First-principles data

* CsAuMnTe2 (space group Cmme, #67): r2SCAN+rVV10 (remark: not the ground state) direction-averaged hole mass mh (harmonic mean) 0.883 m0, largest atomic spin magnetic moment 4.526 Bohr magnetons
* LaYMo2N6 (space group Amm2), -1.5% biaxial strain in the (010) plane: PBEsol (remark: doubtful) εs 27.0
* NaLaHfO4 (space group P4/nmm), on the lattice of NaLaTiO4: GW (G0W0 from r2SCAN) calculated lowest direct bandgap 5.386 eV
* Sc3TiGa2Co6 (space group Immm, #71): r2SCAN (remark: doubtful: the cells may be in different spin or electronic states, so their differences needn't come from the stated change) cell volume per atom 13.2 A^3/atom
* KTlO (space group R-3m, #166): r2SCAN+D3(BJ) calculated E_gap 1.46 eV
* Hf4AuSnN2 (space group P-6m2): PET-OMat-S (machine-learned potential) B0 158 GPa
* Ba4SeS3I4 (space group C2, #5): PET-OMat-S (machine-learned potential) aggregate shear-wave velocity VS 1.379 km s⁻¹, Debye temperature from elastic wave velocities 135.2 K
* Sr2Cu2CoO2S2 (space group I4/mmm, #139): vdW-DF average DOS within approximately ±0.2 eV of the Fermi level 0.432 states/eV per atom, spin polarisation in the vicinity of the Fermi level -82.81 %, largest atomic spin magnetic moment 1.930 Bohr magnetons [lab value: ordered moment = 3.8 μB (for Co, 5 K, powder neutron diffraction)]
* FePS (space group P2_1/c, #14): evGW@r2SCAN calculated E_gap 0.90 eV [lab value: band gap = 0.25 eV (arsenopyrite type, ceramic, thermal gap, from resistivity above 500 K, resistivity vs temperature)]
* BiSbOS2 (space group P4/nmm, #129): r2SCAN+D3(BJ) cell length a 3.890 angstrom, length of lattice vector c 13.70 angstrom, ρ 6.580 g/cc, mean NN distance 2.440 angstrom, shortest O–neighbor distance in the first coordination shell 2.324 angstrom, distance from O to its farthest first-shell neighbor 2.324 angstrom
* Rh3Ir (space group Pm-3m, #221), +1.5% axial strain in the [001] direction: PET-OMat-S (machine-learned potential) (remark: without LO-TO splitting) highest-frequency Γ mode without LO–TO splitting 213 cm-1
* tetragonal PbTiO3 (space group P4mm, #99), sheared by +3.6% between the [100] and [001] axes: GLLB-SC calculated E_gap 3.21 eV